Calculated properties

NaHS, film, in (100) orientation,, ≈11-Å-thick layer with the outermost Na substituted by K, indices in the ordered crystal's lattice basis by DFT (LDA) -> VBM depth below vacuum 4.05 eV
alpha-quartz SiO<sub>2</sub> [P3<sub>2</sub>21, trigonal], (0001) facet, thickness t = 5.5 Å by DFT-PBEsol -> VBM depth below vacuum 8.34 eV; vs experiment: SiO2 (amorphous): ionisation energy = 9.4 eV
tetragonal YSc<sub>4</sub>N<sub>5</sub> [I4/m, tetragonal], (001) facet, thickness t = 9.1 Å by DFT (r2SCAN) -> VBM depth below vacuum 3.50 eV
corundum-type In2O3 [R-3c], (0001) surface, 9.8 Å film by DFT-PBE -> VBM depth below vacuum 6.42 eV; vs experiment: In2O3 (Ia-3): ionisation energy = 8.15 eV
trigonal Al<sub>3</sub>PAs<sub>2</sub> [P3m1, trigonal], (11-20) facet, thickness t = 8.0 Å by r2SCAN+D3(BJ) -> VBM depth below vacuum 5.77 eV
Sc2InAlN4 [R-3m], (11-20) surface, 4.7 Å film by DFT (LDA) -> VBM depth below vacuum 3.93 eV
monoclinic HfTiO<sub>4</sub> [P2/c, monoclinic], (001) facet, thickness t = 10.3 Å by HSEsol -> VBM depth below vacuum 7.11 eV
wurtzite CdS [P6<sub>3</sub>mc, hexagonal], (10-10) facet, thickness t = 10.7 Å by r2SCAN+D4 -> VBM depth below vacuum 6.18 eV; vs experiment: CdS (P63mc): ionisation energy = 7.21 eV
orthorhombic Na<sub>2</sub>Au<sub>2</sub>TeSe [Amm2, orthorhombic], (010) facet, thickness t = 4.7 Å by DFT-PBE -> VBM depth below vacuum 3.78 eV
Hf<sub>2</sub>ZrS<sub>3</sub>Se<sub>3</sub>, Zr<sub>Hf</sub><sup>0</sup> (next to 2 S and 4 Se) in a sheet, cell size N<sub>atoms</sub> = 27 by DFT-PBEsol -> VBM depth below vacuum 5.81 eV
orthorhombic GeSe, atomically thin sheet, 2-layer-thick film by DFT (LDA) -> VBM depth below vacuum 4.43 eV; vs experiment: GeSe (orthorhombic (GeS-type, Pnma)): ionisation energy = 5.47 eV (photoemission)
orthorhombic B<sub>3</sub>NP<sub>2</sub> [Imm2, orthorhombic], (100) facet, thickness t = 7.5 Å by hybrid DFT (HSE06) -> VBM depth below vacuum 6.14 eV
TiO<sub>2</sub>-II [Pbcn, orthorhombic], (001) facet, thickness t = 9.8 Å by DFT-PBEsol -> VBM depth below vacuum 7.02 eV; vs experiment: TiO2 (P42/mnm): ionisation energy = 7.36 eV (single crystal, (001) face, photoelectron spectroscopy)
wurtzite InN [P6<sub>3</sub>mc, hexagonal], (11-20) facet, thickness t = 3.5 Å by PBE+D4 -> VBM depth below vacuum 5.45 eV
orthorhombic Ta<sub>2</sub>O<sub>5</sub> [Cmmm, orthorhombic], (010) facet, thickness t = 6.5 Å by HSE06@PBE -> VBM depth below vacuum 6.82 eV
rhombohedral InSe [R3m, rhombohedral], atomically thin sheet, 3-layer-thick film by PBE0@PBE -> VBM depth below vacuum 6.13 eV
wurtzite AlN, (10-10) facet, thickness t = 8.1 Å by TPSS -> VBM depth below vacuum 5.62 eV; vs experiment: AlN (P63mc): ionisation energy = 9.5 eV (air-exposed epitaxial film, unchanged after sputter and anneal, synchrotron ARUPS)
rutile GeO2 [P42/mnm], (100) surface, 17.7 Å film by PBE+D3(BJ) -> VBM depth below vacuum 8.26 eV
SnGeBi4S8 [C2/m], sheet, 1 layer by hybrid DFT (HSE06) -> VBM depth below vacuum 6.40 eV
orthorhombic Ga<sub>2</sub>AlPAs<sub>2</sub> [Imm2, orthorhombic], (010) facet, thickness t = 6.0 Å by HSE06@PBE -> VBM depth below vacuum 5.80 eV
rhombohedral In<sub>5</sub>P<sub>4</sub>As [R3m, rhombohedral], (11-20) facet, thickness t = 6.4 Å by AM05 -> VBM depth below vacuum 5.02 eV
monoclinic GaTe [C2/m, monoclinic], atomically thin sheet, layer count 1 by DFT (LDA) -> VBM depth below vacuum 5.16 eV; vs experiment: GaTe (C2/m): ionisation energy = 4.95 eV
Mg5CdO6 [C2/m], (100) surface, 9.2 Å film by DFT-PBE -> VBM depth below vacuum 4.43 eV
rhombohedral Sb<sub>2</sub>Te<sub>3</sub> [R-3m, rhombohedral], atomically thin sheet, layer count 1 by PBEsol+D3(BJ) -> VBM depth below vacuum 4.96 eV